Computed values

CsTl3Bi2 in P-62m by r²SCAN+rVV10 → magnetization M 0.00 μ_B/atom
La$_5$Ru$_3$Ga$_2$(100) surface in I2$_1$3 by DFT (r2SCAN) → work function Φ 2.74 eV
MnCd$_8$Ge$_7$P$_{16}$ in I-4 by r²SCANh → V/N 22.4 Å^3/atom
Hf$_5$N$_2$ in C2/c by DFT (r2SCAN) → r²SCAN adsorption energy of F -3.18 eV
neodymium chromate(V) in I4$_1$/amd by PBE0 → V/N 14.3 Å^3/atom [experiment: volume = 14.26 Å³/atom (diffraction)]
cadmium sulfite in P2$_1$/c by DFT (r2SCAN) → theoretical VBM–CBM gap 3.93 eV
L10 PdZn in P4/mmm, (101) surface by DFT (r2SCAN) → r2SCAN molecular adsorption energy of H$_2$S -0.29 eV
Mg$_6$AgGa$_3$ in P-1, non-spin-polarized by DFT (r2SCAN) → V/N 19.1 Å^3/atom
aluminum monoxycarbide in R-3m, Ni interstitial defect (Ni$_\text{i}$) by the study of a defect (r²SCAN, against HSE06's band edges) → defect formation energy E$_f$ (E$_F$ at midgap, most favorable chemical potentials) 4.03 eV, midgap interstitial formation energy E$_{form}$ relative to the elemental phase 3.00 eV
Mg$_{18}$Zn$_{17}$SnSe$_{18}$S$_{18}$ in P3m1 by r²SCANh → magnetization M 0.00 μ_B/atom
Dy$_5$Bi$_4$Te in I4/m by DFT (r2SCAN) → shear modulus 38 GPa, Young's modulus E 95 GPa
Sr$_2$Sn(OH)$_8$ in P2$_1$/c by hybrid DFT (HSE06) → magnetization M 0.00 μ_B/atom
Pa$_2$VS$_6$ in P2$_1$/c by r²SCAN+rVV10 → formation energy from the elements -1.72 eV per atom
LiLaBi3 in Pbcm by r²SCAN+rVV10 → average energy of a set of vacancies 0.89 eV
Au3F8 in P21/c by r²SCAN+rVV10 → layer exfoliation energy 26.1 meV Å⁻², exfoliation energy excluding the vdW contribution 12.6 meV Å⁻²
CePtSi2 in Cmcm, neutral Pt vacancy by DFT (r2SCAN) → M$_{tot}$(with vacancy) − M$_{tot}$(pristine) 0.03 μB
MgAl2Te4 in I-4, (102) surface by r²SCAN+rVV10 → surface energy σ 0.57 J m⁻²
indium niobate in P2/c by the Bethe-Salpeter equation (on r²SCAN's bands) → E$_b$^BSE (lowest singlet exciton) 0.758 eV, energy offset ΔE of the lowest optically bright exciton from the lowest singlet state 97 meV, splitting between the lowest singlet and the first non-dark singlet 97 meV, first bright exciton's total oscillator strength 0.80 per nm³, oscillator strength f of the lowest-energy bright exciton, maximized over light polarization 2.4 per nm³, singlet–triplet energy gap ΔE$_{ST}$ 113.7 meV
Na$_2$BaTa$_2$O$_7$ in I4/mmm by r²SCAN+rVV10 → magnetization M 0.00 μ_B/atom
CuMg$_4$O$_5$ in I4/mmm by DFT (r2SCAN) → V/N 9.3 Å^3/atom
ZnWO4 in P2/c by r²SCAN+U, scaled to measurement → E$_{em}$(Mn²⁺) from r²SCAN+U 1.72 eV
CoSc$_7$W$_{12}$O$_{48}$ in P1 by hybrid DFT (HSE06) → theoretical VBM–CBM gap 4.65 eV
Li2In3SbO8 in R-3m by hybrid DFT (HSE06) → theoretical direct gap E$_g$^dir 3.81 eV, theoretical electronic band gap E$_g$ with SOC included 3.69 eV
CoNiSi$_2$ in P2$_1$/m by DFT (r2SCAN) → magnetization M 0.00 μ_B/atom
SrSm2FeS5 in I4/mcm, (102) surface by DFT (r2SCAN) (remark: 4f levels left out) → ionization energy 4.48 eV
Zn32O16TeSe15 in I-4, (101) surface by DFT (r2SCAN) → surface energy σ 0.62 J m⁻²
ScTi3N4 in Cmmm, dilute Y solute by DFT (r2SCAN) → solution enthalpy ΔH$_{sol}$ of yttrium -1.85 eV, enthalpy of solution of Y at saturation 1.04 eV, volume change per Y solute atom 9.6 Å³
Gd$_3$N$_2$S in P-3m1 by DFT (r2SCAN) → elongation of the equilibrium crystal habit 1.04, equilibrium morphology flatness 1, fractional area of the dominant set of symmetry-equivalent faces on the Wulff polyhedron 98 %, average surface energy of the equilibrium crystal shape 0.90 J m⁻², formation energy of a 5 nm nanoparticle -1.803 eV per atom, Wadell sphericity of the Wulff polyhedron 0.81
Zr5Sb3P in P63/mcm, (10-12) surface by DFT (r2SCAN) → surface energy σ 1.21 J m⁻²
CuInCr4S8 in F-43m by DFT (r2SCAN) → bulk modulus B$_0$ 92 GPa
In$_6$WO$_{12}$(0001) surface in R-3 by band alignment in G0W0 (on r²SCAN's bands) → G0W0 ionization potential 8.31 eV, E$_{vac}$ − E$_{CBM}$ (G0W0, most stable face) 4.45 eV
NaHf3N4 in P63/mmc by DFT-PBEsol → magnetization M 0.00 μ_B/atom